Computed values

## lakargiite (CaZrO3)
DFT-HSE06 results
calculated largest gap near E_F: 5.674 eV
calculated energy separation between the highest filled and lowest empty states: 5.674 eV

## In13ReSe14 in R3, no. 146
DFT-HSE06 results
calculated largest gap near E_F: 1.142 eV
calculated energy separation between the highest filled and lowest empty states: 1.142 eV

## Hf2ZrTiS8 in P3m1
HSE06+D3(BJ) results
calculated largest gap near E_F: 1.244 eV
calculated energy separation between the highest filled and lowest empty states: 1.244 eV

## LaVO4 in P21/c, S substituting for O (site 2 of 4), 1 in 16
DFT (LDA) results
calculated largest gap near E_F: 2.708 eV
calculated energy separation between the highest filled and lowest empty states: 2.708 eV
experiment: undoped LaVO4 (monoclinic monazite, P21/c): band gap = 3.4 eV (powder, 300 K, diffuse reflectance)

## double perovskite Sr2CoTeO6, nickel replacing cobalt, 1 of 4 replaced
r2SCAN+rVV10 results
calculated largest gap near E_F: 1.119 eV
calculated energy separation between the highest filled and lowest empty states: 1.119 eV

## ordered Sc0.75Ga0.25N in Pmmm, no. 47, zirconium replacing scandium (site 3 of 4), x_Zr = 16.7%
DFT-r2SCAN results
calculated largest gap near E_F: 0.589 eV
calculated energy separation between the highest filled and lowest empty states: 0.000 eV

## In2Ga4N5As in P3, no. 143, neutral nitrogen vacancy defect (next to 3 Ga and 1 In), 36 atoms/cell
r2SCAN+rVV10 results
calculated largest gap near E_F: 1.433 eV
calculated energy separation between the highest filled and lowest empty states: 0.000 eV

## ZrSSe in Pm, no. 6
RS-DDH results
calculated largest gap near E_F: 0.970 eV
calculated energy separation between the highest filled and lowest empty states: 0.970 eV
experiment: ZrSSe (alloy, P-3m1): band gap = 1.32 eV (optical absorption)

## MgZrTiO5 in Cm, no. 8
r2SCAN+D3(BJ) results
calculated largest gap near E_F: 3.476 eV
calculated energy separation between the highest filled and lowest empty states: 3.476 eV

## HgAsP in R3m, no. 160
DFT-r2SCAN results
calculated largest gap near E_F: 0.999 eV
calculated energy separation between the highest filled and lowest empty states: 0.999 eV

## In7NAs6 in R3m, no. 160, neutral indium vacancy defect (site 2 of 7), 42 atoms/cell
DFT-HSE06 results
remark: doubtful: the cell isn't fully relaxed
calculated largest gap near E_F: 0.225 eV
calculated energy separation between the highest filled and lowest empty states: 0.225 eV
net spin magnetisation per cell: 3 Bohr magnetons
largest single-site spin moment (m_max): 0.770 Bohr magnetons

## HMnOCl in Cmc2_1, no. 36
r2SCAN+rVV10 results
calculated largest gap near E_F: 3.096 eV
calculated energy separation between the highest filled and lowest empty states: 3.096 eV

## PbSnS2 in C2/m, no. 12, neutral sulfur vacancy defect (site 3 of 4), 48 atoms/cell
Hartree-Fock results
remark: doubtful: the cells may differ in a second way, such as a distortion that only some of them made, so their differences needn't come from the stated change
calculated largest gap near E_F: 4.423 eV
calculated energy separation between the highest filled and lowest empty states: 4.423 eV
experiment: undoped PbSnS2 (Pnma): optical gap = 1.05 eV

## Hg2ZnO3 in Cmc2_1, no. 36, neutral oxygen vacancy defect (2-fold site), 36 atoms/cell
DFT-r2SCAN results
calculated largest gap near E_F: 0.662 eV
calculated energy separation between the highest filled and lowest empty states: 0.662 eV

## Cd2Hg2Se3Te in P3m1, no. 156, neutral hydrogen at an interstitial site, 32 atoms/cell
DFT-HSE06 results
calculated largest gap near E_F: 0.217 eV
calculated energy separation between the highest filled and lowest empty states: 0.000 eV

## NiS2, freestanding sheet
HISS+SOC results
calculated largest gap near E_F: 3.238 eV
calculated energy separation between the highest filled and lowest empty states: 3.238 eV

## Ca2HgI4 in R-3m
DSH results
calculated largest gap near E_F: 4.838 eV
calculated energy separation between the highest filled and lowest empty states: 4.838 eV

## WSTe, arsenic replacing sulfur in a sheet, 1 of 12 replaced
rev-vdW-DF2 results
calculated largest gap near E_F: 0.993 eV
calculated energy separation between the highest filled and lowest empty states: 0.000 eV

## In2Se5 in I4/m, no. 87, neutral selenium vacancy defect (4-fold site), 28 atoms/cell
mBEEF results
calculated largest gap near E_F: 1.336 eV
calculated energy separation between the highest filled and lowest empty states: 0.000 eV

## As2Se3 in C2/m, no. 12, tellurium replacing arsenic (3-fold site), x_Te = 8.33%
DFT-HSE06 results
calculated largest gap near E_F: 0.675 eV
calculated energy separation between the highest filled and lowest empty states: 0.000 eV
experiment: undoped As2Se3 (amorphous): optical gap = 1.8 eV (approximate)

## AgMnO2 in C2/m, no. 12
PBE0-1/3 results
remark: not the ground state
calculated largest gap near E_F: 3.365 eV
calculated energy separation between the highest filled and lowest empty states: 3.365 eV
largest single-site spin moment (m_max): 3.813 Bohr magnetons
experiment: band gap = 1.43 eV (powder, indirect optical transition)

## CdSnPSb in I2_12_12_1, no. 24
DFT-HSE06 results
calculated largest gap near E_F: 0.368 eV
calculated energy separation between the highest filled and lowest empty states: 0.368 eV

## Ra2YOsO6 in Fm-3m, no. 225, selenium replacing oxygen, 1 of 18 replaced
DFT-HSE06 results
remark: not the ground state
calculated largest gap near E_F: 1.459 eV
calculated energy separation between the highest filled and lowest empty states: 1.459 eV
net spin magnetisation per cell: 8.997 Bohr magnetons
largest single-site spin moment (m_max): 2.192 Bohr magnetons

## BaTa2O6 in P-31m, no. 162, ruthenium replacing tantalum, x_Ru = 25%
DFT-r2SCAN results
calculated largest gap near E_F: 1.215 eV
calculated energy separation between the highest filled and lowest empty states: 1.215 eV
experiment: undoped BaTa2O6 (orthorhombic): band gap = 4.1 eV